In3ZnCo8Mn4 (space group Pm-3m), -1% (110) biaxial strain by HSE06 -> D(E) averaged from about 0.4 eV below to about 0.4 eV above E_F 0.433 states/eV per atom, electron spin polarization in an energy window around E_F -49.16 %, max. atomic spin moment m_s 3.901 μ_B
PtSn2WS8 (space group P2/m) by LDA (VWN) -> D(E) averaged from about 0.4 eV below to about 0.4 eV above E_F 0.245 states/eV per atom
Ga6AlAsSb6 (space group R3m), +2% biaxial strain in the (0001) plane by r2SCAN -> D(E) averaged from about 0.4 eV below to about 0.4 eV above E_F 0.056 states/eV per atom, energy difference ΔE with respect to the unstrained lattice 8.221 meV/atom, average in-plane normal stress (+ tensile, − compressive) 2.333 GPa
VS (space group P63mc), ferromagnetic alignment by SOGGA -> D(E) averaged from about 0.4 eV below to about 0.4 eV above E_F 0.977 states/eV per atom, electron spin polarization in an energy window around E_F 6.55 %, max. atomic spin moment m_s 1.960 μ_B
PbRh2Cr (space group I4/mmm) by PBEsol -> D(E) averaged from about 0.4 eV below to about 0.4 eV above E_F 0.598 states/eV per atom, max. atomic spin moment m_s 2.791 μ_B, orbital magnetic moment μ_L of the most magnetic species -0.009 μ_B
VSn4 (space group I-42m) by LDA -> D(E) averaged from about 0.4 eV below to about 0.4 eV above E_F 0.652 states/eV per atom
AlMn2B2 MAB phase, 120-degree spiral spin configuration by LDA -> D(E) averaged from about 0.4 eV below to about 0.4 eV above E_F 0.617 states/eV per atom, max. atomic spin moment m_s 0.000 μ_B; vs lab value: AlMn2B2 (Cmmm): ordered moment 0.71 μB (for Mn, 1.6 K, neutron powder diffraction)
ordered SnWS1.5Se2.5 (space group P3m1) by LAK -> D(E) averaged from about 0.4 eV below to about 0.4 eV above E_F 0.251 states/eV per atom
ordered Ba2.5Sr1.5CaZn (space group I4mm), I4mm site ordering, fraction of unlike pairs = 53% by MS-B86bl -> D(E) averaged from about 0.4 eV below to about 0.4 eV above E_F 1.265 states/eV per atom
ordered TiSe1.5Te0.5 (space group P-6m2), uniaxially strained by +1.2% along [0001] by HSE06+D3(BJ) -> D(E) averaged from about 0.4 eV below to about 0.4 eV above E_F 0.275 states/eV per atom
ordered Ba0.5Sr0.5MgAg (space group Fmm2) by r2SCAN -> D(E) averaged from about 0.4 eV below to about 0.4 eV above E_F 0.618 states/eV per atom
AlIn5P3Sb3 (space group Amm2), uniaxially strained by +2.4% along [010] by LDA -> D(E) averaged from about 0.4 eV below to about 0.4 eV above E_F 0.392 states/eV per atom
In6NiCuPd4 (space group I4/mmm) by HSE06 -> D(E) averaged from about 0.4 eV below to about 0.4 eV above E_F 0.229 states/eV per atom
SnC9Si2 (space group P-4m2), uniaxially strained by +1.2% along [110] by r²SCAN-L -> D(E) averaged from about 0.4 eV below to about 0.4 eV above E_F 0.040 states/eV per atom
Nb2Sn2PtS10 (space group P-3m1), external pressure of 4 GPa by r²SCAN+rVV10 -> D(E) averaged from about 0.4 eV below to about 0.4 eV above E_F 0.249 states/eV per atom
In2PdNi (space group Pmm2) by rMGGAC -> D(E) averaged from about 0.4 eV below to about 0.4 eV above E_F 0.367 states/eV per atom
WNb2ZrSe8 (space group Pmm2), lattice fixed to that of VNb2WSe8 by r²SCAN+D3(BJ) -> D(E) averaged from about 0.4 eV below to about 0.4 eV above E_F 0.504 states/eV per atom
MoNbSeTe3 (space group P-6m2), ε = -2.25% along [1-100], all other strain components zero by BEEF-vdW -> D(E) averaged from about 0.4 eV below to about 0.4 eV above E_F 0.639 states/eV per atom, energy difference ΔE with respect to the unstrained lattice 4.352 meV/atom, uniaxial tensile stress (negative in compression) -2.221 GPa
ordered SrPbSi0.5Ge0.5 (space group Imma) by PBEsol -> D(E) averaged from about 0.4 eV below to about 0.4 eV above E_F 0.649 states/eV per atom
ordered Hf0.25Zr0.75CoPdIn (space group P-43m), lattice fixed to that of HfZr3Co4Ni4In4 by r2SCAN -> D(E) averaged from about 0.4 eV below to about 0.4 eV above E_F 0.330 states/eV per atom, electron spin polarization in an energy window around E_F 26.96 %, max. atomic spin moment m_s 1.644 μ_B
ordered FeCoPd2As1.5P0.5 (space group Fmm2), shear strain of +3.6% between the [010] and [001] directions by r2SCAN -> D(E) averaged from about 0.4 eV below to about 0.4 eV above E_F 0.737 states/eV per atom, energy difference ΔE with respect to the unstrained lattice 1.466 meV/atom, τ_shear 1.016 GPa
Hf2TiNi4Ge4 (space group Immm) by HSE06 -> D(E) averaged from about 0.4 eV below to about 0.4 eV above E_F 0.264 states/eV per atom
Mo2NbTiN4 (space group P-3m1), lattice fixed to that of HfNbMo2N4 by v2-sregTM (remark: doubtful: the average over energy may be far from the value at the Fermi level itself, and can even change the other way) -> D(E) averaged from about 0.4 eV below to about 0.4 eV above E_F 0.576 states/eV per atom
HfZrSbAs (space group P3m1) by HSE06 -> D(E) averaged from about 0.4 eV below to about 0.4 eV above E_F 0.230 states/eV per atom
Ru3FeCa2Si2P2 (space group Ima2) by WC -> D(E) averaged from about 0.4 eV below to about 0.4 eV above E_F 0.521 states/eV per atom
Ir2TeSeF2 (space group P3m1), P3m1 order with 25% unlike pairs by r²SCAN+rVV10 -> D(E) averaged from about 0.4 eV below to about 0.4 eV above E_F 0.618 states/eV per atom, total energy with respect to the P3m1 configuration with 50% unlike-atom pairs 425.9 meV/atom
Tl12Mn (space group Im-3) by LDA -> D(E) averaged from about 0.4 eV below to about 0.4 eV above E_F 0.588 states/eV per atom, electron spin polarization in an energy window around E_F -17.10 %, max. atomic spin moment m_s 3.850 μ_B
NbW3S4Se4 (space group P-6m2) by LAK -> D(E) averaged from about 0.4 eV below to about 0.4 eV above E_F 0.200 states/eV per atom
CoMnV6 (space group Cmmm), Cmmm configuration by PBEsol -> D(E) averaged from about 0.4 eV below to about 0.4 eV above E_F 0.872 states/eV per atom, energy relative to the P4/mmm ordering -0.304 meV/atom
Co3PdTe8 (space group C2/m) by PBEsol -> D(E) averaged from about 0.4 eV below to about 0.4 eV above E_F 0.527 states/eV per atom
Mn3Fe2Co3 (space group Pmm2) by HSE06 -> D(E) averaged from about 0.4 eV below to about 0.4 eV above E_F 0.364 states/eV per atom, electron spin polarization in an energy window around E_F -10.01 %, max. atomic spin moment m_s 3.551 μ_B
FeMnGe2 (space group P4/mmm), P4/mmm site ordering, fraction of unlike pairs = 33% by BEEF-vdW -> D(E) averaged from about 0.4 eV below to about 0.4 eV above E_F 0.768 states/eV per atom, electron spin polarization in an energy window around E_F -37.14 %, max. atomic spin moment m_s 0.829 μ_B